DFT results

[HSE06@PBE] aluminum hydride [Pnnm, #58], (100) face, 8.1 Å thick layer: EA = 2.52 eV
[LDA] WMoS4 [Cm], sheet, 2 layers (remark: doubtful): EA = 4.25 eV
[GGA-PBEsol] antifluorite lithium selenide, (111) face, 6.9 Å thick layer: EA = 1.51 eV
[vdW-DF-C09] NaLuO2 [I41/amd, #141], (001) face, 7.5 Å thick layer: EA = 1.16 eV
[GGA-PBE] ordered Sc0.5Al0.5N [R-3m, #166], (10-10) face, 5.3 Å thick layer: EA = 4.03 eV
[PBEsol+D3(BJ)] Na3AlGeSe [Ima2, #46], (010) face, 13.8 Å thick layer: EA = 1.61 eV
[LDA] MoSSe [Cm, #8], two-dimensional (2D) nanosheet, 1 ML: EA = 4.29 eV
[BLYP+D3(BJ)] ordered InSe0.5S0.5 [R3m, #160], two-dimensional (2D) nanosheet, 1 ML (remark: doubtful): EA = 4.49 eV
[GGA-PBEsol] TaVO5 [Pmn21], (100) surface, 7.5 Å film: EA = 5.07 eV
[GGA-PBE] bismuth antimonide [R3m, #160], (11-20) face, 9.0 Å thick layer: EA = 4.21 eV
[GGA-PBEsol] RbSrCO3F [P-6m2, #187], (11-20) face, 10.5 Å thick layer: EA = 1.60 eV
[rev-vdW-DF2] PbSnO2 [P21/m, #11], two-dimensional (2D) nanosheet, 1 ML: EA = 2.43 eV
[LDA] SnPtSe4 [C2/m, #12], two-dimensional (2D) nanosheet, 1 ML: EA = 4.70 eV
[PBEsol+D3(BJ)] Ga2O3, (100) film, about 12 Å thick, with In for the outermost Ga: EA = 4.62 eV
[GGA-PBE] ScSnSe2I [I-4m2, #119], (100) face, 9.0 Å thick layer: EA = 4.26 eV
[GGA-PBE] indium nitride, (11-20) face, 3.6 Å thick layer: EA = 4.38 eV [measured: InN (P63mc): electron affinity 5.8 eV (approximate value)]
[HSE] rock-salt CsCl [Fm-3m], (001) surface, 6.9 Å film: EA = 0.86 eV
[LDA] Ga3Te2Se, two-dimensional (2D) nanosheet (remark: doubtful): EA = 4.03 eV
[GGA-PBEsol] lanthanum yttrium sulfide [P3m1, #156], (11-20) face, 9.0 Å thick layer: EA = 2.72 eV
[r2SCAN+D3(BJ)] silicon disulfide, two-dimensional (2D) nanosheet: EA = 3.69 eV
[revPBE+D3(BJ)] In4Te2SeS [Pm, #6], two-dimensional (2D) nanosheet, number of layers: 2: EA = 4.10 eV
[HSE06@PBE] rock-salt SrSe [Fm-3m], (110) surface, 6.6 Å film: EA = 2.34 eV [measured: SrSe (Fm-3m): electron affinity 1.77 eV (temperature dependence of conductivity and thermionic emission)]
[HSE03] ordered AlSe0.5S0.5, two-dimensional (2D) nanosheet (remark: doubtful): EA = 3.86 eV
[LDA] ScInN2 [R-3m], (10-10) surface, 3.8 Å film: EA = 4.02 eV